First-principles data

## rutile FeF2 (P42/mnm)
revTPSS results
volume per atom: 12.2 Å³ per atom
lab value: volume 12.17 Å³/atom (diffraction)

## AlB2-type VB2 (P6/mmm)
r2SCANh results
volume per atom: 7.7 Å³ per atom
lab value: volume 7.93 Å³/atom (295 K, diffraction)